When trigonal Co₃CuAl₂ (space group P3m1) (at 3 GPa) is calculated with DFT (r2SCAN) (remark: doubtful), the volume per atom is 11.9 Å3/atom.
We ran r2SCAN+SOC on Pb4Sb2S (space group I4/mmm) and found that its volume per atom is 34.1 Å3/atom.
When tetragonal Cs₂TlCl₅ (space group I4mm) (+1.5% uniaxial strain along [110]) is calculated with DFT (r2SCAN), the volume per atom is 37.2 Å3/atom. In experiments on unstrained Cs2TlCl5 (Pnma), the volume is 32.49 Å³/atom (diffraction).
We ran DFT-PBEsol on triclinic Ag₂InGaSeTe₃ (space group P1) (P1 order with 67% unlike pairs) and found that its volume per atom is 29.9 Å3/atom.
When tetragonal YCoFeGe₂ (space group I-4m2) is calculated with DFT-PBEsol, the volume per atom is 15.4 Å3/atom.
When rhombohedral VMnCo₄Ga₂ (space group R-3m) is calculated with PET-OMat-S (machine-learned potential), the volume per atom is 11.9 Å3/atom.
When monoclinic Li₈WSe₃O₁₆ (space group P2) is calculated with DFT (r2SCAN), the volume per atom is 9.9 Å3/atom.
We ran GAM on Ge7Se6Te (space group C2/m) (at 3 GPa) and found that its volume per atom is 24.6 Å3/atom.
When cubic Sr₂NbIrO₆ (space group Fm-3m) is calculated with hybrid DFT (HSE06), the volume per atom is 12.6 Å3/atom.
When triclinic C₅H₆N₂O₄ (space group P-1) (at 3 GPa) is calculated with rVV10, the volume per atom is 8.2 Å3/atom. In the lab, C5H6N2O4 (P-1) at ambient pressure shows a volume of 9.88 Å³/atom (293 K, diffraction).
When rhombohedral Mg₂MnBr₆ (space group R-3) is calculated with rev-vdW-DF2, the volume per atom is 26.5 Å3/atom.
We ran DFT-PBEsol on cubic Cu₆AlGaPtO₈ (space group F-43m) and found that its volume per atom is 12.2 Å3/atom.
We ran DFT (r2SCAN) on orthorhombic GePb₃ (space group Pmmn) and found that its volume per atom is 36.8 Å3/atom.
When orthorhombic Hf₂BAs (space group Cmcm) is calculated with r2SCAN+SOC, the volume per atom is 16.3 Å3/atom.
We ran CAM-B3LYP on CaLa2O4 (space group Fd-3m) and found that its volume per atom is 18.8 Å3/atom.
We ran hybrid DFT (HSE06) on orthorhombic Al₅N₃PAs (space group C222) and found that its volume per atom is 14.0 Å3/atom.
We ran MACE-MPA-0 (machine-learned potential) on orthorhombic Zr₄Ti₂NbBi (space group Amm2) and found that its volume per atom is 21.2 Å3/atom.
When Ba3As2N (space group P-62m) is calculated with rMS-RPBEl, the volume per atom is 31.9 Å3/atom.
We ran DFT (r2SCAN) on tetragonal K₂NaLaF₆ (space group I4/m) (+1.5% biaxial strain in the (001) plane) and found that its volume per atom is 17.9 Å3/atom.
We ran DFT (r2SCAN) on orthorhombic TiTaRe₃ (space group Fmm2) and found that its volume per atom is 15.5 Å3/atom.
When tetragonal TaCo₃Al₂ (space group P4/mmm) is calculated with TM, the volume per atom is 12.1 Å3/atom.
When orthorhombic TiHf₅NiPt (space group Pmm2) is calculated with hybrid DFT (HSE06), the volume per atom is 18.7 Å3/atom.
We ran DFT (r2SCAN) on rhombohedral Y₃Ga₂Al₂N₇ (space group R3m) and found that its volume per atom is 11.3 Å3/atom.
When orthorhombic Bi₂GeO₅ (space group Cmc2₁) (-3.6% uniaxial strain along [010]) is calculated with DFT (r2SCAN), the volume per atom is 14.4 Å3/atom. Measurements on unstrained Bi2GeO5 (Cmc21) find a volume of 14.46 Å³/atom (diffraction).